First-principles data

- Ruddlesden–Popper Ba₃Sn₂O₇: DFT-r2SCAN κph,a (300 K, r2SCAN BTE) 6.25 W/(m K), κ_lat,b (300 K, BTE, r2SCAN) 6.25 W/(m K), κL along c at 300 K (r2SCAN-BTE) 3.32 W/(m K), r2SCAN BTE mean free path Λ50 at 50% thermal conductivity accumulation at 300 K 34.4 nm, isotropic average of the lattice thermal conductivity tensor at 300 K without isotopic disorder (phonon Boltzmann equation, r2SCAN meta-GGA) 5.30 W/(m K), proportion of heat-carrying phonon scattering due to four-phonon interactions in an r2SCAN BTE calculation at 300 K 9.4 %
- CdZn4Se5 (I-4m2): DFT-r2SCAN κph,a (300 K, r2SCAN BTE) 8.60 W/(m K), κ_lat,b (300 K, BTE, r2SCAN) 8.60 W/(m K), κL along c at 300 K (r2SCAN-BTE) 5.32 W/(m K), r2SCAN BTE mean free path Λ50 at 50% thermal conductivity accumulation at 300 K 84.2 nm, isotropic average of the lattice thermal conductivity tensor at 300 K without isotopic disorder (phonon Boltzmann equation, r2SCAN meta-GGA) 7.76 W/(m K), proportion of heat-carrying phonon scattering due to four-phonon interactions in an r2SCAN BTE calculation at 300 K 18.0 %
- VO2(B) (C2/m): DFT-r2SCAN (remark: without scattering by electrons or spins) κph,a (300 K, r2SCAN BTE) 7.54 W/(m K), κ_lat,b (300 K, BTE, r2SCAN) 9.87 W/(m K), κL along c at 300 K (r2SCAN-BTE) 7.31 W/(m K), isotropic average of the lattice thermal conductivity tensor at 300 K without isotopic disorder (phonon Boltzmann equation, r2SCAN meta-GGA) 8.27 W/(m K), r2SCAN Boltzmann-transport lattice thermal conductivity κl along the best-conducting direction at 300 K 9.87 W/(m K); vs observed: VO2 (P21/c): thermal conductivity = 3.5 W/(m K) (polycrystal, 99% dense, 295 K, laser flash)
- monoclinic Gd₅Ru₂O₁₂ (C2/m): DFT-r2SCAN (remark: without scattering by spins) κph,a (300 K, r2SCAN BTE) 8.92 W/(m K), κ_lat,b (300 K, BTE, r2SCAN) 11.47 W/(m K), κL along c at 300 K (r2SCAN-BTE) 8.09 W/(m K), isotropic average of the lattice thermal conductivity tensor at 300 K without isotopic disorder (phonon Boltzmann equation, r2SCAN meta-GGA) 9.67 W/(m K), r2SCAN Boltzmann-transport lattice thermal conductivity κl along the best-conducting direction at 300 K 11.47 W/(m K)
- baddeleyite (zirconium oxide): DFT-r2SCAN κph,a (300 K, r2SCAN BTE) 9.85 W/(m K), κ_lat,b (300 K, BTE, r2SCAN) 11.65 W/(m K), κL along c at 300 K (r2SCAN-BTE) 9.04 W/(m K), r2SCAN BTE mean free path Λ50 at 50% thermal conductivity accumulation at 300 K 25.1 nm, isotropic average of the lattice thermal conductivity tensor at 300 K without isotopic disorder (phonon Boltzmann equation, r2SCAN meta-GGA) 10.37 W/(m K), proportion of heat-carrying phonon scattering due to four-phonon interactions in an r2SCAN BTE calculation at 300 K 4.4 %; vs observed: thermal conductivity = 7.1 W/(m K) (monoclinic, ceramic, 298 K), thermal conductivity = 7.1 W/(m K) (monoclinic, ceramic, 298 K, undoped)
- trigonal CaMn₂Bi₂ (P-3m1): DFT-r2SCAN (remark: without scattering by spins) κph,a (300 K, r2SCAN BTE) 4.16 W/(m K), κ_lat,b (300 K, BTE, r2SCAN) 4.16 W/(m K), κL along c at 300 K (r2SCAN-BTE) 3.85 W/(m K), isotropic average of the lattice thermal conductivity tensor at 300 K without isotopic disorder (phonon Boltzmann equation, r2SCAN meta-GGA) 4.06 W/(m K), r2SCAN Boltzmann-transport lattice thermal conductivity κl along the best-conducting direction at 300 K 4.16 W/(m K)
- Cu2SiTe3 (Cc): DFT-r2SCAN κph,a (300 K, r2SCAN BTE) 6.47 W/(m K), κ_lat,b (300 K, BTE, r2SCAN) 6.14 W/(m K), κL along c at 300 K (r2SCAN-BTE) 6.33 W/(m K), r2SCAN BTE mean free path Λ50 at 50% thermal conductivity accumulation at 300 K 124.6 nm, isotropic average of the lattice thermal conductivity tensor at 300 K without isotopic disorder (phonon Boltzmann equation, r2SCAN meta-GGA) 6.38 W/(m K), proportion of heat-carrying phonon scattering due to four-phonon interactions in an r2SCAN BTE calculation at 300 K 11.7 %
- KIrSe2 (P-3m1): DFT-r2SCAN κph,a (300 K, r2SCAN BTE) 12.26 W/(m K), κ_lat,b (300 K, BTE, r2SCAN) 12.26 W/(m K), κL along c at 300 K (r2SCAN-BTE) 2.27 W/(m K), r2SCAN BTE mean free path Λ50 at 50% thermal conductivity accumulation at 300 K 36.7 nm, isotropic average of the lattice thermal conductivity tensor at 300 K without isotopic disorder (phonon Boltzmann equation, r2SCAN meta-GGA) 9.11 W/(m K), proportion of heat-carrying phonon scattering due to four-phonon interactions in an r2SCAN BTE calculation at 300 K 8.3 %
- triclinic CsSb₂S₄ (P-1): r²SCAN+rVV10 κph,a (300 K, r2SCAN BTE) 0.76 W/(m K), κ_lat,b (300 K, BTE, r2SCAN) 1.38 W/(m K), κL along c at 300 K (r2SCAN-BTE) 0.83 W/(m K), r2SCAN BTE mean free path Λ50 at 50% thermal conductivity accumulation at 300 K 19.4 nm, isotropic average of the lattice thermal conductivity tensor at 300 K without isotopic disorder (phonon Boltzmann equation, r2SCAN meta-GGA) 0.98 W/(m K), proportion of heat-carrying phonon scattering due to four-phonon interactions in an r2SCAN BTE calculation at 300 K 8.5 %
- tetragonal Mg₂HgZn₂Se₅ (I-4m2): r²SCAN+rVV10 κph,a (300 K, r2SCAN BTE) 3.14 W/(m K), κ_lat,b (300 K, BTE, r2SCAN) 3.14 W/(m K), κL along c at 300 K (r2SCAN-BTE) 0.99 W/(m K), r2SCAN BTE mean free path Λ50 at 50% thermal conductivity accumulation at 300 K 13.9 nm, isotropic average of the lattice thermal conductivity tensor at 300 K without isotopic disorder (phonon Boltzmann equation, r2SCAN meta-GGA) 2.52 W/(m K), proportion of heat-carrying phonon scattering due to four-phonon interactions in an r2SCAN BTE calculation at 300 K 24.0 %
- orthorhombic BaGa₂Te₂Se₂ (Cccm): DFT-r2SCAN κph,a (300 K, r2SCAN BTE) 2.29 W/(m K), κ_lat,b (300 K, BTE, r2SCAN) 1.05 W/(m K), κL along c at 300 K (r2SCAN-BTE) 0.88 W/(m K), r2SCAN BTE mean free path Λ50 at 50% thermal conductivity accumulation at 300 K 17.9 nm, isotropic average of the lattice thermal conductivity tensor at 300 K without isotopic disorder (phonon Boltzmann equation, r2SCAN meta-GGA) 1.42 W/(m K), proportion of heat-carrying phonon scattering due to four-phonon interactions in an r2SCAN BTE calculation at 300 K 8.5 %
- ternary skutterudite Rh2Ge3Se3 (R-3): DFT-r2SCAN κph,a (300 K, r2SCAN BTE) 9.51 W/(m K), κ_lat,b (300 K, BTE, r2SCAN) 9.51 W/(m K), κL along c at 300 K (r2SCAN-BTE) 9.62 W/(m K), r2SCAN BTE mean free path Λ50 at 50% thermal conductivity accumulation at 300 K 105.2 nm, isotropic average of the lattice thermal conductivity tensor at 300 K without isotopic disorder (phonon Boltzmann equation, r2SCAN meta-GGA) 9.97 W/(m K), proportion of heat-carrying phonon scattering due to four-phonon interactions in an r2SCAN BTE calculation at 300 K 3.0 %
- GaAl2N3 (Cm): DFT-r2SCAN κph,a (300 K, r2SCAN BTE) 110.31 W/(m K), κ_lat,b (300 K, BTE, r2SCAN) 156.10 W/(m K), κL along c at 300 K (r2SCAN-BTE) 116.50 W/(m K), r2SCAN BTE mean free path Λ50 at 50% thermal conductivity accumulation at 300 K 623.6 nm, isotropic average of the lattice thermal conductivity tensor at 300 K without isotopic disorder (phonon Boltzmann equation, r2SCAN meta-GGA) 134.65 W/(m K), proportion of heat-carrying phonon scattering due to four-phonon interactions in an r2SCAN BTE calculation at 300 K 2.0 %
- karrooite (MgTi2O5) (Cmcm): DFT-r2SCAN κph,a (300 K, r2SCAN BTE) 10.86 W/(m K), κ_lat,b (300 K, BTE, r2SCAN) 9.24 W/(m K), κL along c at 300 K (r2SCAN-BTE) 9.68 W/(m K), r2SCAN BTE mean free path Λ50 at 50% thermal conductivity accumulation at 300 K 72.8 nm, isotropic average of the lattice thermal conductivity tensor at 300 K without isotopic disorder (phonon Boltzmann equation, r2SCAN meta-GGA) 9.97 W/(m K), proportion of heat-carrying phonon scattering due to four-phonon interactions in an r2SCAN BTE calculation at 300 K 7.1 %
- monoclinic CaThNb₂O₈ (C2): DFT-r2SCAN κph,a (300 K, r2SCAN BTE) 2.86 W/(m K), κ_lat,b (300 K, BTE, r2SCAN) 2.31 W/(m K), κL along c at 300 K (r2SCAN-BTE) 3.34 W/(m K), r2SCAN BTE mean free path Λ50 at 50% thermal conductivity accumulation at 300 K 16.9 nm, isotropic average of the lattice thermal conductivity tensor at 300 K without isotopic disorder (phonon Boltzmann equation, r2SCAN meta-GGA) 2.88 W/(m K), proportion of heat-carrying phonon scattering due to four-phonon interactions in an r2SCAN BTE calculation at 300 K 9.6 %
- monoclinic PbGeSe₂ (Pm): r²SCAN+rVV10 κph,a (300 K, r2SCAN BTE) 1.49 W/(m K), κ_lat,b (300 K, BTE, r2SCAN) 2.17 W/(m K), κL along c at 300 K (r2SCAN-BTE) 1.15 W/(m K), r2SCAN BTE mean free path Λ50 at 50% thermal conductivity accumulation at 300 K 9.8 nm, isotropic average of the lattice thermal conductivity tensor at 300 K without isotopic disorder (phonon Boltzmann equation, r2SCAN meta-GGA) 1.61 W/(m K), proportion of heat-carrying phonon scattering due to four-phonon interactions in an r2SCAN BTE calculation at 300 K 7.6 %